Crystal; Symmetry; System; experiment; Functional; Remark; Result
CdZrO3; R3c; -3% uniaxial strain along [1-100]; -; HSE06@PBE; -; calculated minimum direct band gap 4.189 eV
YbScSi2; Amm2; biaxial ε∥ = +1.5%, (100) plane; -; MACE-MPA-0 (machine-learned potential); -; atomic volume 20.7 Å^3/atom
Ba3Sc2S6; I4/mmm; -; -; PBEsol; -; "ρ 3.890 g/cm³; average distance from each atom to its closest neighbor 2.625 Å; a-axis length 4.898 Å; length of lattice vector c 24.70 Å; average Sc-site bond length (5 nearest neighbors) 2.474 Å"
Mg5Cd3S8; P-4; -0.5% axial strain in the [100] direction; -; WC; -; calculated band-gap energy 2.40 eV
GaTe; -; sheet; -; PBE; -; CBM depth below vacuum 3.88 eV
Hf5CuSn3; P63/mcm; 8 GPa; -; PBEsol; -; dilatation ΔV/V -5.391 %
ZnS (zinc monosulfide); P63mc; initial symmetry P63mc, configuration 1; ZnS (16-layer polytype, P63mc): volume 19.78 Å³/atom (diffraction); Stillinger-Weber (force field); -; atomic volume 19.8 Å^3/atom
Pb2ZrHfO6; Amm2; -; -; HSE03; -; calculated band-gap energy 3.49 eV
GeSi2; P-3m1; -; -; HSE06; -; calculated minimum direct band gap 1.794 eV
Fe2Co2N; P4/mmm; biaxial ε∥ = -0.8%, (001) plane; -; PBE; -; calculated band-gap energy 0.00 eV
WMoAl10; P312; -; -; MACE-MPA-0 (machine-learned potential); -; atomic volume 15.1 Å^3/atom
Mg2Sc; P63/mmc; -; -; TPSS; -; density of states N(E) averaged over approximately EF ± 0.2 eV 1.086 states/eV per atom
Al2AsSb; R3m; -; -; SevenNet-0 (machine-learned potential); without LO-TO splitting; highest optical phonon frequency at Γ 313 cm^-1
SnPbSi2O8; Imm2; at 5 GPa; -; PET-MAD-S 1.6 (machine-learned potential); -; atomic volume 10.2 Å^3/atom
tellurium-I; -; -2.4% biaxial (0001) strain at constant perpendicular cell length; unstrained Te (P3121): highest zone-centre phonon 141.2 cm⁻¹ (powder, Raman); r2SCAN+D3(BJ); without LO-TO splitting; highest optical phonon frequency at Γ 136 cm^-1
HfZr3O8; P-4m2; -3% axial strain in the [110] direction; -; PBEsol; -; average lateral strain 0.726 %
SrCoNO2; P4/mmm; +0.8% uniaxial strain along [110]; -; PBEsol; -; atomic volume 11.0 Å^3/atom
YLaSiGeO7; P1; biaxial ε∥ = +1.2%, (010) plane; -; MACE-MPA-0 (machine-learned potential); -; atomic volume 14.8 Å^3/atom
W3MoSi8; C2/m; 8 GPa; -; LDA; -; density of states N(E) averaged over approximately EF ± 0.4 eV 0.118 states/eV per atom
Ga2AlN3; Cm; biaxial ε∥ = +1.5%, (001) plane; Ga2AlN3 (alloy, P63mc): band gap 4.09 eV (film, photoluminescence peak); PBE0@PBE; -; calculated minimum direct band gap 4.138 eV
NiFe; C2/m; +0.8% axial strain in the [001] direction; unstrained Fe0.5Ni0.5 (alloy, Fm-3m): ordered moment 2.54 μB (single crystal, for Fe, 300 K, disordered, neutron scattering); WC; -; "density of states N(E) averaged over approximately EF ± 0.2 eV 0.882 states/eV per atom; mean magnitude of the group velocity on the Fermi surface 3.011 10⁵ m/s; electron spin polarization in an energy window around EF -60.50 %; maximum site-projected spin moment 2.633 μB"
Sn4S5Se3; Cm; Cm order with 54% unlike pairs; -; PBEsol0; doubtful: it includes the strain energy of another functional's geometry; energy relative to the Cm ordering with 33% unlike pairs -3.912 meV/atom
Ag3Cu3Sn2; Pmm2; biaxial ε∥ = -0.75%, (100) plane; -; PBE; doubtful; elastic strain energy 0.419 meV/atom
Pb2HfTiO6; P4/mmm; -; -; PBE; -; orientationally averaged effective hole mass (harmonic average) 0.415 m0
La2LuAlO6; C2/m; -1.2% axial strain in the [010] direction; -; r2SCAN; -; "a-axis length 9.735 Å; b 5.549 Å; length of lattice vector c 5.692 Å; ρ 7.534 g/cm³; average distance from each atom to its closest neighbor 2.037 Å; shortest O nearest-neighbour distance 1.899 Å"
HgMnTe2; P-3m1; -; -; HSEsol; -; net magnetization 0.78 Bohr magnetons per atom
RbYCdN2; Ima2; -; -; PBE; -; average electron effective mass 0.28 m0
MgHgAl4O8; F-43m; -; -; PBEsol; -; "frequency of the lowest Γ-point optical mode (negative values denote imaginary frequencies) 118.5 cm^-1; average high-frequency dielectric constant 3.735; directionally averaged long-wavelength refractive index 1.933; Δn (ne − no) 0.000"
CaPb9Co2; P6/mmm; -; -; PBE; -; "density of states N(E) averaged over approximately EF ± 0.4 eV 0.800 states/eV per atom; electron spin polarization in an energy window around EF -29.81 %; maximum site-projected spin moment 1.061 μB"
Ag2ZnIn2S5; P3m1; biaxial ε∥ = +3%, (0001) plane; -; PBE+D3(BJ); -; εzz (z normal to the (0001) plane) -3.079 %
ZnIn2SiO6; R-3; -; -; PBE; -; calculated band-gap energy 1.57 eV
Al3PAs2; P3m1; -; -; PBE; -; average electron effective mass 0.33 m0